First-principles data

PET-OMat-S (machine-learned potential) run on TiTaO4 (space group Pmn2_1) finished: lowest optical phonon frequency at Γ (imaginary shown as negative) = 65.08 1/cm
PBE+D3(BJ) run on ZrSnS4 (space group P2/m), under uniaxial strain of -2% in the [001] direction finished: lowest optical phonon frequency at Γ (imaginary shown as negative) = 42.29 1/cm
PBE+D3(BJ) run on LuScO2I2 (space group P4mm), on the lattice of LuScO2Br2 finished: lowest optical phonon frequency at Γ (imaginary shown as negative) = 72.44 1/cm, relative permittivity ε_r (electronic contribution, averaged over directions) = 6.244, polarization-averaged long-wavelength refractive index = 2.499, birefringence Δn (n_e − n_o) = -0.180
PBE run on fluorite-type tin(IV) oxide finished: lowest optical phonon frequency at Γ (imaginary shown as negative) = 291.4 1/cm
PBEsol run on Pb2ZrTiO6 (lead zirconate titanate 50/50) (space group P4mm), biaxially strained by -1% in the (100) plane finished: lowest optical phonon frequency at Γ (imaginary shown as negative) = 37.01 1/cm, relative permittivity ε_r (electronic contribution, averaged over directions) = 6.622, polarization-averaged long-wavelength refractive index = 2.573; vs lab value: PbZr0.5Ti0.5O3 (alloy, P4mm): refractive index = 2.54 (film, ellipsometry at 633 nm); PbZr0.5Ti0.5O3 (perovskite, P4mm): electronic permittivity = 5.64 (film, spectroscopic ellipsometry)
PBE run on Al3Sb2As (space group P3m1) finished: lowest optical phonon frequency at Γ (imaginary shown as negative) = 47.12 1/cm
PET-OMAD-S (machine-learned potential) run on In5AlP4As2 (space group Cm) finished: lowest optical phonon frequency at Γ (imaginary shown as negative) = 49.08 1/cm
PBE run on half-Heusler ZrCoSb finished: lowest optical phonon frequency at Γ (imaginary shown as negative) = 199.5 1/cm
MACE-MPA-0 (machine-learned potential) run on LaTiSc2O6 (space group I-42m) finished: lowest optical phonon frequency at Γ (imaginary shown as negative) = -258.9 1/cm
PBEsol run on BaPd2Sb2 (space group P4/mmm), biaxially strained by +1% in the (001) plane finished: lowest optical phonon frequency at Γ (imaginary shown as negative) = 46.95 1/cm
PBE run on hexagonal close-packed elemental magnesium, biaxially strained by +1% in the (0001) plane finished: lowest optical phonon frequency at Γ (imaginary shown as negative) = 155.7 1/cm
SevenNet-0 (machine-learned potential) run on KMgLuH6 (space group P3m1) (remark: doubtful: it relaxed to a cell whose proportions differ from the given one's by over 8%) finished: lowest optical phonon frequency at Γ (imaginary shown as negative) = -708.0 1/cm
r²SCAN+D4 run on MgGaAlSe4 (space group I-4) finished: lowest optical phonon frequency at Γ (imaginary shown as negative) = 83.68 1/cm, relative permittivity ε_r (electronic contribution, averaged over directions) = 5.396, polarization-averaged long-wavelength refractive index = 2.323, birefringence Δn (n_e − n_o) = 0.054
CHGNet 0.3.0+D3(BJ) (machine-learned potential) run on NiBr2 (nickelous bromide) (space group R-3m), biaxially strained by +1.6% in the (0001) plane finished: lowest optical phonon frequency at Γ (imaginary shown as negative) = 58.05 1/cm
PBE run on sudburyite (palladium monoantimonide) (space group P6_3/mmc), biaxially strained by +4.5% in the (10-10) plane finished: lowest optical phonon frequency at Γ (imaginary shown as negative) = 73.34 1/cm
PET-OMat-S (machine-learned potential) run on tetragonal silicon(IV) sulfide, biaxially strained by +0.75% in the (001) plane finished: lowest optical phonon frequency at Γ (imaginary shown as negative) = 106.3 1/cm
PBE+D3(BJ) run on In2S3 (diindium trisulfide) (space group R-3m), biaxially strained by +0.75% in the (0001) plane finished: lowest optical phonon frequency at Γ (imaginary shown as negative) = -86.31 1/cm
SevenNet-0 (machine-learned potential) run on GaAl4P4As (space group R3m) finished: lowest optical phonon frequency at Γ (imaginary shown as negative) = 52.91 1/cm
MACE-MPA-0+D3(BJ) (machine-learned potential) run on 3C-aluminium nitride, biaxially strained by +2% in the (111) plane finished: lowest optical phonon frequency at Γ (imaginary shown as negative) = 598.5 1/cm
PBEsol run on monoclinic indium digermanate, under uniaxial strain of +0.5% in the [001] direction finished: lowest optical phonon frequency at Γ (imaginary shown as negative) = -65.32 1/cm
r2SCAN run on MgCdCl4, sheet finished: lowest optical phonon frequency at Γ (imaginary shown as negative) = 73.50 1/cm
PET-MAD-S 1.6 (machine-learned potential) run on Sc4InGaN6 (space group C2/m) finished: lowest optical phonon frequency at Γ (imaginary shown as negative) = 106.9 1/cm
PET-MAD-S 1.6 (machine-learned potential) run on Ge5SnN8 (space group Pm) finished: lowest optical phonon frequency at Γ (imaginary shown as negative) = 83.28 1/cm
PBE+D3(BJ) run on SnCl4 (space group C2/c) finished: lowest optical phonon frequency at Γ (imaginary shown as negative) = 53.79 1/cm, relative permittivity ε_r (electronic contribution, averaged over directions) = 3.451, polarization-averaged long-wavelength refractive index = 1.858
PET-OMAD-S+D3(BJ) (machine-learned potential) run on wurtzite gallium(III) antimonide, biaxially strained by +1% in the (0001) plane finished: lowest optical phonon frequency at Γ (imaginary shown as negative) = 37.00 1/cm
GFN1-xTB (tight binding) run on rutile-type ruthenia, external pressure of 6 GPa finished: lowest optical phonon frequency at Γ (imaginary shown as negative) = 154.4 1/cm
MACE-MPA-0 (machine-learned potential) run on MgLa4P4O (space group P-43m) finished: lowest optical phonon frequency at Γ (imaginary shown as negative) = 49.61 1/cm
PBEsol run on CsNaPb2Br6 (space group P4/mmm) finished: lowest optical phonon frequency at Γ (imaginary shown as negative) = -77.02 1/cm
PET-MAD-S 1.6 (machine-learned potential) run on CdZn2Te3 (space group I-4m2) finished: lowest optical phonon frequency at Γ (imaginary shown as negative) = 43.23 1/cm
MACE-MPA-0 (machine-learned potential) run on Mg4TeSe3 (space group P-43m) finished: lowest optical phonon frequency at Γ (imaginary shown as negative) = 68.57 1/cm
PET-OMat-S (machine-learned potential) run on Si3GeGa2 (space group F222) finished: lowest optical phonon frequency at Γ (imaginary shown as negative) = -45.70 1/cm
MACE-MPA-0 (machine-learned potential) run on SnSiO4 (space group C2) finished: lowest optical phonon frequency at Γ (imaginary shown as negative) = -29.16 1/cm